Simulation summary

According to DFT-r2SCAN, Cs2CaMgMn2Bi4 (P42/mcm) has a cell volume per atom of 36.5 Å³ per atom.
According to DFT-r2SCAN, Sr3GaO2 (Cmcm, orthorhombic) has a cell volume per atom of 21.1 Å³ per atom.
Experiment gives Ti3O5 (Cmcm) a volume of 10.77 Å³/atom (diffraction). According to r2SCAN+U, Ti3O5 (Cmc2_1, orthorhombic) has a cell volume per atom of 11.9 Å³ per atom.
At the DFT-r2SCAN level, SrCdAlF7 (P21/c) shows a cell volume per atom of 12.8 Å³ per atom.
According to r2SCAN+rVV10, NiBTe3 (P-3, trigonal) has a cell volume per atom of 22.4 Å³ per atom.
In the lab, InF3 (R-3c) shows a volume of 15.19 Å³/atom (diffraction). According to r2SCAN+U, InF3 (R-3c, rhombohedral) (spin-paired calculation) has a cell volume per atom of 14.8 Å³ per atom.
According to r2SCAN+U, Fe21Ga7O40 (P1, triclinic) has a cell volume per atom of 10.8 Å³ per atom.
According to r2SCAN+U+rVV10, Mn2VI6 (Pnnm, orthorhombic) has a cell volume per atom of 32.9 Å³ per atom.